Computed values

Formula & Symmetry & System & Method & Result & experiment \\
\hline
orthorhombic CoNi$_{3}$Si$_{8}$ (cobalt nickel silicide) & Pmmm & +1.5% biaxial strain parallel to (001) & vdW-DF2 & density of states within about 0.4 eV of the Fermi level 0.209 states/eV per atom & - \\
tetragonal ordered AgGa$_{0.5}$Al$_{0.5}$S$_{2}$ & I$\bar{4}$ & - & DFT (PBEsol) & calculated band gap 1.37 eV & - \\
orthorhombic calcium trisulfide (CaS$_{3}$) & Pmm2 & - & DFT (PBEsol) & volume 20.8 Å³ per atom & - \\
cubic TaTiW$_{2}$ intermetallic & F$\bar{4}$3m & - & SevenNet-0 (machine-learned potential) & bulk modulus 234 GPa & - \\
molybdic oxide (MoO$_{3}$) & - & freestanding sheet & HSE06@PBE & calculated band gap 3.24 eV & - \\
tetragonal ordered SrHf$_{0.5}$Ti$_{0.5}$O$_{3}$ & P4/mbm & - & DFT (PBE) & volume 13.1 Å³ per atom & - \\
tetragonal niobium arsenide (NbAs) & I4$_{1}$md & -1% biaxial strain parallel to (110) & DFT-LDA & volume 16.8 Å³ per atom & unstrained NbAs (I41md): volume 17.39 Å³/atom (diffraction) \\
SnSiC2 & P-4m2 & on the lattice of GeSiC2 & DFT-LDA & hole mass (harmonic mean over directions) 0.431 m_e & - \\
LiGdO2 & I41/amd & - & DFT (PBEsol) & net magnetic moment 1.75 μB per atom & - \\
In2Al2NAs3 & Pm & - & DFT-LDA & density of states within about 0.2 eV of the Fermi level 0.085 states/eV per atom & - \\
trigonal Ge$_{2}$Ga$_{2}$Te$_{5}$ & P$\bar{3}$m1 & - & DFT-LDA & volume 25.8 Å³ per atom & - \\
SiO2 & Fd-3m & - & PET-MAD-S 1.6 (machine-learned potential) & bulk modulus 148 GPa & SiO2 (amorphous): bulk modulus 36.5 GPa (isothermal) \\